Crystal	Space group	System	Theory	Average volume per atom [Å^3/atom]	expt.
Rh2Cu7	Fmmm	-	SevenNet-l3i5 (machine-learned potential)	12.6	-
NbN	I41md	-	rev-vdW-DF2	11.0	NbN (Fm-3m): volume 10.57 Å³/atom (diffraction)
Ge13SiC2	Cm	-3% uniaxial strain along [001]	HSE06 hybrid DFT	19.2	-
Ba8Cu3Pd3Zn2	P1	-	DFT (PBEsol)	30.8	-